## Ni3Pd [I4/mmm, #139], spins ferromagnetic
HSE06 results
remark: doubtful
mean atomic volume: 12.4 A^3/atom

## Fe2N [Pbcn]
PET-OMat-S (machine-learned potential) results
mean atomic volume: 9.2 A^3/atom
observed: Fe2N (P-31m): volume = 9.75 Å³/atom (diffraction)

## AuS [P21/c, #14]
r2SCAN results
mean atomic volume: 20.8 A^3/atom

## Ta2W3N5 [Amm2, #38]
PBEsol results
mean atomic volume: 10.3 A^3/atom

## Ti3NbC2N2 [R3m, #160], -4.5% uniaxial strain along [11-20]
GFN1-xTB (tight binding) results
mean atomic volume: 8.8 A^3/atom

## KScSiSe2S2 [P21]
PBEsol results
mean atomic volume: 24.1 A^3/atom

## CaMnRuSi2 [I-4m2, #119], spins parallel
LDA results
mean atomic volume: 15.8 A^3/atom

## C20H20F6O4PS12 [P-1], at 3 GPa
r²SCAN+D3(BJ) results
mean atomic volume: 10.2 A^3/atom
observed: C20H20F6O4PS12 (P-1) at ambient pressure: volume = 12.20 Å³/atom (293 K, diffraction)

## Mg2AgF5 [Cmcm, #63], -1% biaxial strain in the (001) plane
SevenNet-l3i5 (machine-learned potential) results
mean atomic volume: 12.9 A^3/atom

## ZnTl3AsSe4 [P1, #1], +0.5% biaxial strain in the (001) plane
PBEsol results
mean atomic volume: 28.3 A^3/atom

## Hf3Sn2 [P4/mbm, #127]
MS-B86bl results
mean atomic volume: 21.7 A^3/atom

## Dy3V13C2 [P6/mmm, #191]
PBE results
mean atomic volume: 15.3 A^3/atom

## RuCoSi4 [R-3m]
r2SCAN results
mean atomic volume: 13.7 A^3/atom

## Ta2P2SO [P-1]
MACE-MPA-0 (machine-learned potential) results
mean atomic volume: 15.4 A^3/atom

## C2H6Br5SeTa [Cmc21, #36]
PET-OMat-S+D3(BJ) (machine-learned potential) results
mean atomic volume: 19.8 A^3/atom

## Nb5Al3C [P63/mcm, #193]
r2SCAN results
mean atomic volume: 15.7 A^3/atom

## Ag [I4/mmm, #139]
PBEsol results
mean atomic volume: 16.8 A^3/atom
observed: Ag (Fm-3m): volume = 17.05 Å³/atom (293 K, diffraction)

## CsAlS2 [C2/c], -1.5% uniaxial strain along [010]
PET-OMAD-S (machine-learned potential) results
mean atomic volume: 29.8 A^3/atom

## Pd3Ag6Sn2Bi [P3m1, #156]
r2SCAN results
mean atomic volume: 18.6 A^3/atom

## Sc6Co3AsP2 [C2, #5], at 10 GPa
PBEsol results
mean atomic volume: 15.1 A^3/atom

## Hf8NiCo3 [P4/mmm, #123], +2.25% biaxial strain in the (001) plane
PBEsol results
mean atomic volume: 17.4 A^3/atom

## Rb3NiH6 [Fm-3m, #225]
PET-OMat-S (machine-learned potential) results
mean atomic volume: 16.5 A^3/atom

## double perovskite Cs2KAgF6
PBEsol results
mean atomic volume: 19.3 A^3/atom
observed: volume = 19.31 Å³/atom (diffraction)

## NaCu2VS4 [P-42m, #111], +1.2% uniaxial strain along [110]
SevenNet-l3i5 (machine-learned potential) results
mean atomic volume: 24.7 A^3/atom